{"compound": "BaMgCu", "space_group": "P4/nmm", "method": "WC", "remark": "doubtful: it relaxed to a cell whose proportions differ from the given one's by over 8%; without LO-TO splitting", "ω_max(Γ) [cm^-1]": 259}
{"compound": "AlIn2N4Sc", "space_group": "No. 65", "method": "TASK", "average electron effective mass [m₀]": 0.19}
{"compound": "LiNaRb2Se2", "space_group": "No. 115", "method": "hybrid DFT (HSE06)", "computed direct band gap [eV]": 3.279}
{"compound": "BaO8SrW2", "space_group": "No. 82", "method": "optPBE-vdW", "volume per atom [Å³ per atom]": 16.3}
{"compound": "zinc-blende AlAs", "space_group": "F-43m", "system": "+0.75% biaxial strain in the (110) plane", "method": "DFT (r2SCAN)", "volume per atom [Å³ per atom]": 23.1, "observed": "unstrained AlAs (F-43m): volume = 22.67 Å³/atom (diffraction)"}
{"compound": "Nb5Si", "space_group": "No. 65", "system": "cell parameters taken from Nb5Ga", "method": "DFT (PBEsol)", "softest optical mode frequency at q = 0 (negative if unstable) [cm^-1]": 75.97}
{"compound": "Cu2ZnSnS4", "space_group": "I-4", "system": "+3% uniaxial strain along [001]", "method": "WC", "remark": "without LO-TO splitting", "ω_max(Γ) [cm^-1]": 337, "observed": "unstrained Cu2ZnSnS4 (I-4): highest zone-centre phonon = 352 cm⁻¹ (single crystal, polarised Raman scattering)"}
{"compound": "Hf2N2Se", "space_group": "No. 194", "method": "hybrid DFT (HSE06)", "computed direct band gap [eV]": 2.837, "hole effective mass (harmonic mean over directions) [m₀]": 0.397}
{"compound": "Rh2TaZr", "space_group": "No. 123", "method": "DFT (PBEsol)", "bulk elastic modulus [GPa]": 190}
{"compound": "CrFeV4", "space_group": "No. 123", "method": "DFT (r2SCAN)", "density of states within about 0.2 eV of the Fermi energy [states/eV per atom]": 0.631}
{"compound": "Sr5Mg", "space_group": "P-6m2", "method": "DFT (r2SCAN)", "formation energy from the elements [eV/atom]": 0.06}
{"compound": "SeSi2", "space_group": "No. 63", "system": "under an applied pressure of 2 GPa", "method": "vdW-DF-C09", "remark": "without LO-TO splitting", "ω_max(Γ) [cm^-1]": 529}
{"compound": "In3S2", "space_group": "R-3m", "method": "hybrid DFT (HSE06)", "density of states within about 0.2 eV of the Fermi energy [states/eV per atom]": 0.129}
{"compound": "Fr4Na4Te3Se", "space_group": "I4mm", "system": "+2% uniaxial strain along [110]", "method": "hybrid DFT (HSE06)", "mean ε_trans [%]": -0.577}
{"compound": "Ta7NbPt4", "space_group": "I4mm", "method": "PET-OMat-S (machine-learned potential)", "volume per atom [Å³ per atom]": 17.4}
{"compound": "Ca2OS", "space_group": "No. 166", "method": "DFT (r2SCAN)", "formation energy from the elements [eV/atom]": -2.71}